Computed values

compound	symmetry	case	functional	calculated band gap [eV]	observed
tetragonal AgCuHgS₄Si(100) surface	I-4	8.3 Å thin film	HSE06	0.58	-
Mg5In	Amm2	-	HSE03	0.00	-
orthorhombic F₆OSn₄(010) surface	P2₁2₁2₁	10.7 Å thin film	BLYP	3.40	-
ScTiIr intermetallic	-	(001) thin film, thickness ≈ 8 Å, indices referred to the ordered cell, Zr substituted for the outermost Sc	HSEsol	0.00	-
orthorhombic rhodium platinum boride (RhPt₂B)	Pmmn	(100)-oriented surface, 8.3 Å thin film	HSE06	0.00	-
orthorhombic strontium calcium phosphide (Sr₂CaP₄)	Fdd2	-	HSE06	1.57	-
tetragonal VPd₅Au₂ intermetallic	I4/mmm	(100)-oriented surface, 9.8 Å thin film	HSE06	0.00	-
orthorhombic barium selenide (Ba₂Se₃)	Cmc2₁	(010)-oriented surface, 8.8 Å thin film	HSE06	2.37	-
tetragonal cesium copper bromide (CsCuBr₃)	I4/mmm	-	r²SCAN	0.20	CsCuBr3 (orthorhombic, face-sharing octahedral dimers, C2221): band gap 1.8 eV (powder, 300 K, diffuse reflectance UV-Vis)
NaFeO6I	P312	(11-20) surface, 10.0 Å film	HISS	1.81	-
tetragonal hafnium ruthenium silicide (HfRu₂Si₂)	I4/mmm	(100)-oriented surface, 8.1 Å thin film	HSE06	0.00	-
orthorhombic Ti₃Mo₂Pt intermetallic	Cmmm	(010)-oriented surface, 6.6 Å thin film	r²SCAN+SOC	0.00	-